{"formula": "(001) Fe5Co6Si surface", "sg": "Immm", "case": "17.7 Å thick film", "xc": "HSE12s", "theoretical bandgap [eV]": 0.0}
{"formula": "CsCl-type NpAs", "sg": "Pm-3m", "xc": "LDA (VWN)", "theoretical bandgap [eV]": 0.0}
{"formula": "IrIn5", "sg": "I4/mcm", "xc": "optB88-vdW", "theoretical bandgap [eV]": 0.0}
{"formula": "Al2Si2SO5", "sg": "Cm", "xc": "HSE06 hybrid DFT", "theoretical bandgap [eV]": 5.8}
{"formula": "(101) Pt4Cu surface", "sg": "I4/m", "case": "9.8 Å thick film", "xc": "HSE06 hybrid DFT", "theoretical bandgap [eV]": 0.0}
{"formula": "YSi2", "case": "(110) slab, about 8 Å thick, with lutetium in place of the outermost yttrium", "xc": "rev-vdW-DF2", "theoretical bandgap [eV]": 0.0}
{"formula": "(010) Cs3NaTe4 surface", "sg": "Immm", "case": "16.1 Å thick film", "xc": "mTASK", "theoretical bandgap [eV]": 0.0}
{"formula": "MgCo4Ga3", "sg": "R-3m", "case": "(11-20) surface, 10.1 Å film", "xc": "HSE06 hybrid DFT", "theoretical bandgap [eV]": 0.0}
{"formula": "Rb2Bi2O5", "sg": "P1", "xc": "HSE06 hybrid DFT", "remark": "doubtful: the cells may differ in a second way, such as a distortion that only some of them made, so their differences needn't come from the stated change", "theoretical bandgap [eV]": 3.0}
{"formula": "BaPtZn3", "sg": "I4mm", "xc": "r2SCAN meta-GGA", "theoretical bandgap [eV]": 0.0}
{"formula": "TaMo", "sg": "I4/mmm", "case": "(110) surface, 4.8 Å film", "xc": "HSE06 hybrid DFT", "theoretical bandgap [eV]": 0.0}
{"formula": "CaFeNiAs2", "case": "(100) slab, about 8 Å thick, with bismuth in place of the outermost arsenic", "xc": "r2SCAN meta-GGA", "theoretical bandgap [eV]": 0.0}
{"formula": "Ca2ZnO3", "sg": "Immm", "xc": "LDA+U", "theoretical bandgap [eV]": 3.2}
{"formula": "SrMgAuAg", "sg": "R3m", "case": "(11-20) surface, 11.7 Å film", "xc": "GGA-PBEsol", "theoretical bandgap [eV]": 0.0}
{"formula": "(010) Sc3Hf2NbN6 surface", "sg": "C2/m", "case": "14.1 Å thick film", "xc": "BEEF-vdW", "theoretical bandgap [eV]": 0.0}
{"formula": "(001) Ba2NiO4 surface", "sg": "I4/mmm", "case": "12.9 Å thick film", "xc": "DFT-LDA", "theoretical bandgap [eV]": 0.0}
{"formula": "Y4AgAl3", "case": "(110) slab, about 10 Å thick, with cadmium in place of the outermost aluminum", "xc": "HISS", "theoretical bandgap [eV]": 0.0}
{"formula": "LaIrSn3", "sg": "I4mm", "xc": "HSE12s", "theoretical bandgap [eV]": 0.0}
{"formula": "YTaN2O", "sg": "Pmc21", "xc": "HSEsol", "theoretical bandgap [eV]": 3.6, "experiment": "YTaN2O (alloy, Pnma): band gap = 2.1 eV (diffuse reflectance)"}
{"formula": "(10-10) Sc3CuZn3Si2 surface", "sg": "P-62m", "case": "5.5 Å thick film", "xc": "HSE06 hybrid DFT", "theoretical bandgap [eV]": 0.0}
{"formula": "TiMoS4", "sg": "Cm", "case": "2D form, 1L", "xc": "HSE06+D3(BJ)", "theoretical bandgap [eV]": 0.5}
{"formula": "(111) UAl3 surface", "sg": "Pm-3m", "case": "9.7 Å thick film", "xc": "LDA (VWN)", "remark": "not the ground state", "theoretical bandgap [eV]": 0.0, "experiment": "bulk UAl3 (Pm-3m): band gap = 0 eV (a metal, no gap)"}
{"formula": "Y2RhSi2", "sg": "P4/mbm", "case": "(100) surface, 13.0 Å film", "xc": "GGA-PBEsol", "theoretical bandgap [eV]": 0.0}
{"formula": "LaPSe", "sg": "Pnma", "xc": "PBE0", "theoretical bandgap [eV]": 1.5}
{"formula": "Ca2MnTaO6", "sg": "P21/m", "xc": "PBEsol+DMFT", "theoretical bandgap [eV]": 1.4}
{"formula": "ScRuSi", "sg": "P-62m", "xc": "WC", "theoretical bandgap [eV]": 0.0, "experiment": "ScRuSi (Pnma): band gap = 0 eV (a metal, no gap)"}
{"formula": "Hf2CN", "sg": "I41/amd", "xc": "HSE06 hybrid DFT", "theoretical bandgap [eV]": 0.0}
{"formula": "LaScPd2Ga2", "sg": "P-3m1", "xc": "PBEsol+DMFT", "theoretical bandgap [eV]": 0.0}
{"formula": "SrAlSiH", "sg": "P3m1", "case": "(11-20) surface, 8.4 Å film", "xc": "GGA-PBEsol", "theoretical bandgap [eV]": 0.5, "experiment": "bulk SrAlSiH (P3m1): band gap = 0.63 eV (powder, optical absorption)"}
{"formula": "Nb4W3Mo2", "sg": "P-3m1", "xc": "HSE06 hybrid DFT", "theoretical bandgap [eV]": 0.0}
{"formula": "RhPt", "sg": "I41/amd", "xc": "HSE06 hybrid DFT", "theoretical bandgap [eV]": 0.0}
{"formula": "(101) CoNi4Si10 surface", "sg": "I4/m", "case": "9.1 Å thick film", "xc": "HSE06 hybrid DFT", "theoretical bandgap [eV]": 0.0}